Simulation summary

ωB97M-V//r²SCAN+rVV10 run on fluorinated (111) facet of bixbyite In2O3 carrying 3.4 F per square nanometre, reaction In(CH3)2* + F* + CH4(g) → In(CH3)3* + HF(g) at a top In atom (originally bonded to 3 O and 3 F), 1.78 nm^2 surface supercell (remark: not checked against measurements; a state may be metastable) finished: reaction energy of ligand uptake = 2.36 eV
RPBE//r²SCAN+rVV10 run on H/O/TiN(111) with a full O layer on the next-layer N sites and an H:O ratio of 1:3, H sitting on O, reaction O-H* + MoO2Cl2 → O-MoO2Cl* + HCl, simulation cell cross-section 0.93 nm² (remark: r2SCAN+rVV10 missed its lab check on barriers; crowded by its periodic images; the adsorbed molecule is an ion; the path was followed in a higher electronic state) finished: reaction barrier from the adsorbed state = 0.94 eV
r2SCAN run on LaAuAl3 (space group I4mm, #107) finished: unit-cell parameter a = 4.372 Å, unit-cell edge length c = 10.910 Å; vs experiment: a = 4.366 Å (295 K)
HSE06 on r²SCAN geometries run on amorphous In-Ga-Zn-O (In:Ga:Zn = 4:2:3), O atom (bonded to 2 In and 2 Ga; to 2 In and 1 Ga without the defect; 3.50 Å from the defect) at an O vacancy holding one H (charge -1; as H on metal; the missing O was bonded to 1 In, 1 Ga and 1 Zn; nearest metals Ga at 1.4 Å, In at 1.8 Å, Zn at 2.2 Å, In at 3.2 Å and Zn at 3.3 Å) (remark: such values missed their lab check; a learned potential made the glass; it may ionize in a larger cell; metals trap two of the electrons, and in HSE06 such forms are almost never as stable as charge +1) finished: ¹⁷O C_Q = 2.84 MHz
r²SCAN on HSE06 geometries run on alpha-quartz silica (space group P3221, #154), As-C pair (As_{Si}–C_{Si}), charge 0, spin 1/2, about C1 symmetry, nucleus: O with 1 Si at 1.62 Å and 1 As at 1.81 Å, 1.81 Å from the atom with the most spin (remark: this charge is never the stable one) finished: ¹⁷O quadrupole coupling constant = -6.44 MHz, Voronoi spin population of the atom = 0.205 electrons
transition-state theory on rev-vdW-DF2//r²SCAN+rVV10 run on bare W(110), MoCl5 adsorbed on a full inhibitor layer of isopropanol (bound by iPrOH → C3H7O* + ½ H2; 4.0 per nm²), 1.48 nm² cell (remark: not checked against measurements; the inhibitors move aside, over an unknown barrier; with estimated vibrations) finished: Arrhenius activation energy for molecular desorption (400 °C) = 4.15 eV, log10(k_des/s⁻¹) for molecular desorption at 250 °C = -21.3, log10(k_des/s⁻¹) for molecular desorption at 400 °C = -12.4, log10(k_des/s⁻¹) for molecular desorption at 550 °C = -6.8
ωB97M-V//ωB97X-D3(BJ) run on gaseous AsI, name: arsenic monoiodide finished: As 4p component of the MO emptied upon vertical ionization = 74 %, I 5p component of the MO emptied upon vertical ionization = 25 %, r_rms (ionized orbital, vertical ionization) = 1.9 Å
PW6B95-D3(BJ)//ωB97X-D3(BJ) run on reactant complex of the gas-phase reaction Zr(N(CH3)2)4 + cyclo[NHSiH2NHSiH2] → Zr(NHSiH2NHSiH2N(CH3)2)(N(CH3)2)3, singlet; second reactant: a molecular model of a silazane ring of two Si; surface modeled: silicon nitride (remark: not checked against measurements; a structure keeps a stray imaginary mode) finished: H_rel (298 K, separated reactants as zero) = -73.2 kJ/mol
LDA run on antipolar o-HfO2 (Pbca) with Ce substituted at 6.25% of the cation sites, -3% biaxial strain relative to the polar phase's (001) plane, lowest-energy orientation for this phase, one Hf30Ce2O64 SQS cell (remark: not checked against measurements) finished: shortest pseudocubic lattice parameter = 4.856 Å, middle pseudocubic lattice parameter = 5.044 Å, long-axis lattice parameter of the pseudocubic cell = 5.243 Å
harmonic transition-state theory on optB88-vdW//rev-vdW-DF2 run on the reaction CCC(C)O* → CCO* + C2* on Ru(10-11) (remark: the same calculation in rev-vdW-DF2 missed its lab check on barriers) finished: log10 of the forward rate constant in s⁻¹ at 200 °C = 6.7, log10 of the forward rate constant in s⁻¹ at 300 °C = 7.8, log10 of the forward rate constant in s⁻¹ at 400 °C = 8.6, log10 of the site-normalized backward rate constant in s⁻¹ at unit coverages, 300 °C = 2.9
rev-vdW-DF2 run on bare m-ZrO2(-111) surface, ordered monolayer of the alcohol C12H26O (R-OH → RO* + H*, R = dodecyl, H* on a surface anion), 4.51 molecules/nm², 2 per cell (remark: this kind of calculation missed its lab check; such tilts were far too large; protons moved, so the layer isn't quite the equation's product) finished: avg. tail tilt vs. surface normal = 41 °
HSE06 on r²SCAN geometries run on indium gallium oxide (amorphous, 3 In per 1 Ga), In atom (bonded to 5 O and 1 H; to 5 O without the defect; 2.07 Å from the defect) at interstitial H (charge -1; as H on metal; nearest metals In at 1.8 Å, In at 2.1 Å, In at 3.1 Å, In at 3.5 Å and In at 3.7 Å) (remark: such values missed their lab check, which had only other elements; a learned potential made the glass; usually not the lowest form at this charge) finished: ¹¹⁵In nuclear quadrupole coupling constant (C_Q) = -146 MHz
rev-vdW-DF2//r²SCAN+rVV10 run on SiCl4 on the 2×1 reconstructed Si(100) surface terminated by one Br per dimer atom, non-dissociative adsorption, θ = 0.85 nm⁻² (remark: not checked against measurements) finished: adsorption energy (negative if bound) = -0.27 eV
r2SCAN run on amorphous In-Ga-Zn oxide (In:Ga:Zn = 1:3:2), Ga atom (bonded to 5 O; 3.51 Å from the defect) at interstitial H (charge -1; as H on metal; nearest metals In at 1.8 Å, Ga at 2.7 Å, Ga at 2.7 Å, Zn at 2.8 Å and Zn at 2.9 Å) (remark: such values missed their lab check; a learned potential made the glass; usually not the lowest form at this charge) finished: C_Q(⁷¹Ga) = -15.5 MHz, ηQ = 0.11
rev-vdW-DF2 run on Al(C2H5)2(EtCp) adsorbed on Al/Co-terminated CoAl(110) finished: shortest adsorbate-to-substrate Al–Co bond distance = 2.41 Å, nearest-neighbour distance from adsorbate Al to surface Al = 2.56 Å, shortest adsorbate-to-substrate C–Co bond distance = 2.06 Å, shortest adsorbate-to-substrate C–Al bond distance = 2.24 Å, largest Al-C bond length inside the adsorbate = 2.25 Å, r_max(C–C), adsorbate-internal bonds = 1.54 Å
rev-vdW-DF2 run on surface reaction CH3C(C)CH_ads → CH3C(C)C_ads + H_ads on single-crystal Rh(111) (remark: not checked against measurements) finished: reaction energy E_rxn, non-interacting separate adsorbates = 0.20 eV
r²SCAN with HSE06 band edges run on B-tantalum pentoxide, Gd substitutional on Ta (Gd_{Ta}) (remark: a further charge may be stable) finished: highest stable defect charge state = 0.00 e, minimum stable charge state = -2 e
r²SCAN+rVV10 run on initially bare Al(110), after adsorbing 1.1 F per nm², 0.90 nm² cell finished: broken backbonds per supercell = 0.0
transition-state theory on ωB97M-V//PBE0-D3(BJ) run on the gas-phase reaction ZrCl3(OiPr) → ZrCl3(OH) + propene (remark: not checked against measurements) finished: lg(k∞/s⁻¹) at T = 200 °C = -11.5, lg(k∞/s⁻¹) at T = 300 °C = -7.1, lg(k∞/s⁻¹) at T = 400 °C = -4.0
r2SCAN run on amorphous In-Ga oxide (In:Ga = 1:5), Ga atom (with a share of the trapped electrons; neighbours O at 1.85, 1.86 and 1.87 Å; nearest metal In at 2.48 Å; 4.38 Å from the defect) at interstitial H (charge -1; as a hydroxyl; nearest metals Ga at 2.3 Å, Ga at 2.4 Å, In at 2.6 Å, Ga at 2.8 Å and Ga at 3.0 Å) (remark: not checked against measurements; a learned potential made the glass; metals trap two of the electrons, and in HSE06 such forms are almost never as stable as charge +1; without the cell's charged background, about 0.2 eV higher per unit of positive charge; with the core hole its sign may differ) finished: initial-state Ga 1s core-level shift (CLS) from the mean Ga binding energy in the defect-free film = -0.18 eV, defect-induced initial-state shift in the Ga 1s binding energy of the same atom = -0.26 eV
PBEsol run on rutile-phase TiO2, (111) film at +2% biaxial strain, space group C2, the ideal rutile cell's axes a ≤ b, single domain at 0 K and fixed strain (remark: the same calculation in r2SCAN+rVV10 missed its lab check; functionals give different space groups; undoped rutile TiO2 comes out much too soft) finished: mean static relative permittivity = 334, out-of-plane static κ = 258, εa(0) = 191, static dielectric tensor component εbb = 191, static permittivity parallel to the c axis = 620
HSE06 run on zinc-blende indium phosphide, In vacancy (V_{In}), charge -1, spin 1, about C2v symmetry, nucleus: In with 4 P at 2.55 to 2.57 Å, 2.56 Å from the atom with the most spin, mean of 6 alike (remark: a lower, rearranged state exists; the ground state is unsure; the isotropic part lacks core polarization) finished: ¹¹⁵In HFC tensor principal value closest to zero = -47.0 MHz, ¹¹⁵In A-tensor principal component (middle in magnitude) = -49.9 MHz, principal ¹¹⁵In hyperfine coupling constant of largest magnitude = -52.5 MHz
HSE06 run on interstitial H near the Si3N4/Si(001) interface, depth of 1.5 Å in amorphous Si3N4 from interface 1, 1 N neighbor(s) in charge state +1, 1 Si neighbor(s) in charge state -1 (remark: one site in one model; this method missed its lab check) finished: thermodynamic charge-state transition energy (+1/-1) from the top of the silicon valence band = 1.03 eV, separation of the Si conduction-band bottom from the +1/-1 charge-state transition level, E_CBM − ε = 0.09 eV, Et − Ev (+1/-1), a-Si3N4 = 2.51 eV, energy from the +1/-1 transition level up to the amorphous Si3N4 CBM = 1.93 eV
harmonic transition-state theory on rev-vdW-DF2 run on AlH3Br* ⟶ AlH2Br* + H* at the Al-terminated (110) facet of γ-phase TiAl (remark: this method missed its lab check on barriers; a bond is so stretched that an adsorbate may be little more than its pieces) finished: log10 of the forward rate constant in s⁻¹ at 200 °C = 12.3, log10 of the forward rate constant in s⁻¹ at 300 °C = 12.4, log10 of the forward rate constant in s⁻¹ at 400 °C = 12.5, log10 of the site-normalized backward rate constant in s⁻¹ at unit coverages, 300 °C = 9.9